Calculated properties

NiAg2CuO4 (P2/m) (-0.5% biaxial strain in the (001) plane) was studied in CHGNet 0.3.0 (machine-learned potential), where its volume equals 12.2 Å³/atom.

intermetallic CrRu₂ (#12) (-2.4% biaxial strain parallel to (001)) was studied in PET-OMat-S (machine-learned potential), where its volume equals 12.8 Å³/atom.

Within PBEsol, TaVMo (Imma) is found to have a volume of 15.6 Å³/atom.

Within optB88-vdW, PbCd₂ZnSe₄ (lead cadmium zinc selenide) (#6) is found to have a volume of 30.4 Å³/atom.

intermetallic TiCo₂Ni (#119) was studied in SevenNet-0 (machine-learned potential), where its volume equals 11.6 Å³/atom.

Within rVV10, C₁₂H₈AgN₅O₃ (#5) (at 1 gigapascals) is found to have a volume of 10.2 Å³/atom. Measurements on C12H8AgN5O3 (C2) at ambient pressure find a volume of 11.46 Å³/atom (293 K, diffraction).

intermetallic ScPt₂Ga₇ (#139) (+2.4% biaxial strain parallel to (110)) was studied in r2SCAN, where its volume equals 17.7 Å³/atom.

Within GAM, ThSi2-type YSi₂ (#141) is found to have a volume of 17.4 Å³/atom. In experiments on YSi2 (P6/mmm), the volume is 17.71 Å³/atom (diffraction).

Within PBEsol, intermetallic Mg₇Tl (#187) is found to have a volume of 22.6 Å³/atom.

intermetallic NbW₂AgAl₅ (#5) was studied in PBEsol (remark: doubtful: it relaxed to a cell whose proportions differ from the given one's by over 8%), where its volume equals 15.8 Å³/atom.

beta-As₂Te₃ (#166) (+2.25% biaxial strain parallel to (0001)) was studied in vdW-DF-C09, where its volume equals 28.7 Å³/atom. Experimentally, unstrained As2Te3 (C2/m) has a volume of 28.25 Å³/atom (diffraction).

Within HSE06, Fe5Pt4Mn (P4/mmm) is found to have a volume of 14.2 Å³/atom.

Within PET-MAD-S 1.6+D3(BJ) (machine-learned potential), Zr₂TiSn₂Se₁₀ (zirconium titanium tin selenide) (#156) (ε_[11̄00] = -0.8%, uniaxial) is found to have a volume of 24.9 Å³/atom.

Within r2SCAN, intermetallic TaNb₂Mo₂W₆ (#8) is found to have a volume of 16.3 Å³/atom.

intermetallic Ta₂MnAu₉ (#123) was studied in HSE06 (remark: doubtful), where its volume equals 17.7 Å³/atom.

Within PBEsol, MgMnCoPt (P-43m) is found to have a volume of 13.2 Å³/atom.